At the r²SCAN level, a Pd atom occupying a Cu lattice site in orthorhombic AgCu2PS4 [No. 31] (doped with 12.5% palladium) shows a calculated max. energy gap near E_F of 1.106 eV.
According to HSE06, a neutral Ga vacancy (site 1 of 6) in monoclinic ordered GaAs0.25Sb0.75 [No. 8] (32-atom simulation cell) has a calculated max. energy gap near E_F of 0.402 eV and a calculated energy gap between occupied and unoccupied states of 0.000 eV. In the lab, undoped GaAs0.25Sb0.75 (alloy, F-43m) shows a band gap of 0.68 eV (polycrystal, 300 K, optical).
According to HSE06, monoclinic ordered GeS0.25Se0.75 [No. 6] has a calculated max. energy gap near E_F of 1.468 eV and a calculated energy gap between occupied and unoccupied states of 1.468 eV. When GeS0.25Se0.75 (alloy, Pnma) is measured, the band gap is 1.27 eV (nanostructure, diffuse reflectance).
According to LDA, Cs3CuF6 [P-1] has a calculated max. energy gap near E_F of 4.293 eV and a calculated energy gap between occupied and unoccupied states of 0.000 eV.
At the HSE06 level, a neutral Sr vacancy in triclinic I4Sr [No. 2] (30-atom simulation cell) shows a calculated max. energy gap near E_F of 1.853 eV and a calculated energy gap between occupied and unoccupied states of 0.211 eV.
At the LDA level, monoclinic CdCu2S2Se2Si [No. 5] shows a calculated max. energy gap near E_F of 0.533 eV and a calculated energy gap between occupied and unoccupied states of 0.533 eV.
According to HSE06+D3(BJ), trigonal Bi2Cl2STe [No. 156] has a calculated max. energy gap near E_F of 1.578 eV and a calculated energy gap between occupied and unoccupied states of 1.578 eV.
According to r²SCAN+rVV10, a Bi atom occupying a Sn lattice site (site 1 of 2) in rhombohedral Br6LiNaSn2 [No. 146] (substitution level 1/6) has a calculated max. energy gap near E_F of 1.859 eV and a calculated energy gap between occupied and unoccupied states of 0.000 eV.
At the LDA level, Si substituting for Ga (site 2 of 4) in In2Ga4P5As [P3m1] (1 in 16) (remark: doubtful) shows a calculated max. energy gap near E_F of 0.289 eV.
At the DD-r²SCANH level, Li2CaHfF8 [I-4] shows a calculated max. energy gap near E_F of 13.04 eV and a calculated energy gap between occupied and unoccupied states of 13.04 eV.
At the PBE0 level, monoclinic AuLaS2 [No. 12] shows a calculated max. energy gap near E_F of 3.223 eV and a calculated energy gap between occupied and unoccupied states of 3.223 eV.
According to HISS, a Na atom occupying a Si lattice site (site 2 of 2) in α-N4Si3 [No. 159] (substitution level 1/24) (remark: doubtful: the cell isn't fully relaxed) has a calculated max. energy gap near E_F of 3.900 eV, a calculated energy gap between occupied and unoccupied states of 2.019 eV, a total magnetic moment per cell of 3 Bohr magnetons and a largest single-site spin moment (m_max) of 0.604 Bohr magnetons. When undoped N4Si3 (P31c) is measured, the optical gap is 5.6 eV (powder, diffuse reflectance edge).
According to B3PW91, orthorhombic O5Ta2 [No. 65] has a calculated max. energy gap near E_F of 3.885 eV and a calculated energy gap between occupied and unoccupied states of 3.885 eV. Measurements on O5Ta2 (phase not stated) find a band gap of 4.2 eV (300 K).
According to HSE06, a Bi atom occupying a Si lattice site in monoclinic CaHfO5Si [No. 15] (substitution level 1/4) has a calculated max. energy gap near E_F of 2.657 eV, a calculated energy gap between occupied and unoccupied states of 1.477 eV, a total magnetic moment per cell of 1 Bohr magnetons and a largest single-site spin moment (m_max) of 0.273 Bohr magnetons.
According to RS-DDH, a Cd atom occupying an Al lattice site in monoclinic AlGa2N3 [No. 9] (substitution level 1/6) has a calculated max. energy gap near E_F of 2.670 eV, a calculated energy gap between occupied and unoccupied states of 0.000 eV, a total magnetic moment per cell of 1 Bohr magnetons and a largest single-site spin moment (m_max) of 0.206 Bohr magnetons. Experimentally, AlGa2N3 (alloy, P63mc) has a band gap of 4.09 eV (film, photoluminescence peak).
According to DD-PBE0, AgNCO [P21/m] has a calculated max. energy gap near E_F of 5.596 eV and a calculated energy gap between occupied and unoccupied states of 5.596 eV.